DFT results

[GGA-PBEsol] CrBr2Cl, 2D sheet: total magnetic moment per atom = 0.75 μB per atom
[optB88-vdW] hexagonal TaSe2 (space group P6_3/mmc, No. 194), Te_Se center, 1 in every 16 substituted (remark: doubtful: it includes the strain energy of another functional's geometry): energy of substitution = 0.81 eV
[SevenNet-0 (machine-learned potential)] YSc4Al2N7 (space group Cm): V/N = 11.2 Å³/atom
[SCAN] GaS, 2D sheet: ionisation energy = 6.55 eV
[HSE] galena (PbS), (110)-oriented surface, 10.6 Å thick film: calculated E_gap = 0.47 eV [measured: bulk PbS (NaCl type, Fm-3m): band gap = 0.42 eV (300 K, direct)]
[PW91] InAlO3 (space group C2/m) (remark: doubtful): orientationally averaged effective hole mass (harmonic average) = 0.774 m_0
[optB86b-vdW] tetragonal Bi2OS2 (space group P4/nmm, No. 129), 2D sheet, 2-layer: ionisation energy = 5.18 eV
[GGA-PBEsol] Rh, slab model of the (111) surface, ≈11-Å-thick layer: work function Φ = 5.32 eV
[GGA-PBE] Au, neutral Va_Au center, relative to the pure elements, supercell of 27 atoms (remark: doubtful): energy of formation = 0.28 eV [measured: Au (fcc, Fm-3m): vacancy formation energy = 0.97 eV (monovacancy, positron annihilation)]
[GGA-PBEsol] calcite-type CdCO3: static dielectric constant κ = 10.1
[r²SCAN] rhombohedral NiO8ICl (space group R3, No. 146), 2D sheet, 1-layer-thick film: maximum spin magnetic moment on a single atom = 1.661 Bohr magnetons
[optB88-vdW] olivine-type MgAl2S4, neutral Va_Mg center, 28 atoms/cell (remark: doubtful: the moment doesn't fit the electron count, so bands are partly filled on this k-mesh): calculated largest eigenvalue gap in the neighborhood of the Fermi level = 2.946 eV, calculated energy of the lowest unoccupied state relative to the highest occupied state = 0.000 eV [measured: MgAl2S4 (Pnma): optical gap = 4.33 eV (at 13 K, by optical absorption, on a single crystal)]
[GGA-PBEsol] CuPt-ordered InGaAs2, S_As center (next to 1 Ga and 3 In), 1 in every 14 substituted: a = 4.158 Å, lattice parameter c = 20.45 Å, average of the 4 shortest interatomic distances from the doping site = 2.572 Å, change in cell volume per atom = 0.099 %
[PBE0@PBE] chalcopyrite CdSiAs2, Zn_Cd center, 1 in every 8 substituted: calculated largest eigenvalue gap in the neighborhood of the Fermi level = 1.950 eV, calculated energy of the lowest unoccupied state relative to the highest occupied state = 1.950 eV [measured: undoped CdSiAs2 (I-42d): band gap = 1.6 eV]
[r2SCAN+SOC] cubic AuSn2 (space group Fm-3m, No. 225), (111)-oriented surface, 15.4 Å thick film (remark: doubtful): DOS within ~0.2 eV of EF = 0.482 states/eV per atom
[LAK] trigonal Sn2Ge3Si7 (space group P3m1, No. 156) (remark: doubtful: it includes the strain energy of another functional's geometry): ΔHf = 0.14 eV/atom
[revTPSS] hexagonal TaNb2N3 (space group P-62m, No. 189): DOS within ~0.4 eV of EF = 0.090 states/eV per atom
[GGA-PBEsol] trigonal Mg2CdZnO4 (space group P3m1, No. 156), neutral Mg_Cd center, 32 atoms/cell: avg. 1NN radial relaxation around the defect (+ outward, − inward) = -0.173 Å, maximum atomic displacement in the host lattice = 0.224 Å
[GGA-PBEsol] tetragonal Hf2CuZnSi4 (space group P-4m2, No. 115), Al_Zn center, 1 in every 4 substituted: DOS within ~0.4 eV of EF = 0.187 states/eV per atom
[MACE-MPA-0 (machine-learned potential)] hexagonal TaMoC2 (space group P-6m2, No. 187) (remark: without LO-TO splitting): highest phonon wavenumber at q = 0 (without LO–TO splitting) = 587 cm^-1
[r2SCAN+rVV10] monoclinic Al4Ga2As3I3 (space group Cm, No. 8) (remark: doubtful: it includes the strain energy of another functional's geometry): ΔHf = -0.27 eV/atom
[GGA-PBEsol] TaNbSe8 (space group P422), (110) surface, 8.3 Å film: surface energy σ = 0.17 J m-2
[GGA-PBEsol] orthorhombic BaPbZr2O6 (space group Pmm2, No. 25): calculated largest eigenvalue gap in the neighborhood of the Fermi level = 3.277 eV, calculated energy of the lowest unoccupied state relative to the highest occupied state = 3.277 eV
[Stillinger-Weber (force field)] tetragonal Cd5S2Se2Te (space group I-4m2, No. 119): bulk modulus B0 = 53 GPa
[r²SCAN] trigonal GaAl2PAs2 (space group P3m1, No. 156): calculated largest eigenvalue gap in the neighborhood of the Fermi level = 1.622 eV, calculated energy of the lowest unoccupied state relative to the highest occupied state = 1.622 eV
[r²SCAN] hexagonal MgS (space group P6_3mc, No. 186), Ag_Mg center (site 1 of 2), 1 in every 16 substituted: total spin moment per cell = 1 Bohr magnetons, maximum spin magnetic moment on a single atom = 0.215 Bohr magnetons
[PET-OMat-S (machine-learned potential)] MgZn2-type HfAl2, neutral Va_Hf center, 36-atom cell, Hf-rich growth conditions: energy of formation = 2.73 eV
[AM05] AlB2 (space group P6/mmm) (remark: doubtful: it includes the strain energy of another functional's geometry): ΔHf = -0.07 eV/atom [measured: formation enthalpy = -67 kJ/mol, or -0.231 eV/atom (hexagonal)]
[GGA-PBE] tetragonal SnGeSe4 (space group I-4, No. 82), In_Sn center, 1 in every 5 substituted: energy of substitution = 0.49 eV
[HSE06@PBE] trigonal Li2HfF6 (space group P-31m, No. 162), (10-10)-oriented surface, 4.3 Å thick film: calculated E_gap = 9.45 eV
[GGA-PBE] orthorhombic CoFe (space group Cmmm, No. 65): total magnetic moment per atom = 2.20 μB per atom [measured: CoFe (ordered CsCl type, Pm-3m): saturation moment per atom = 2.5 μB (298 K, atomically ordered, approximate value)]
[SevenNet-l3i5 (machine-learned potential)] SrCaPBr (space group P4/mmm), (110) surface, 9.2 Å film: surface energy σ = 0.29 J m-2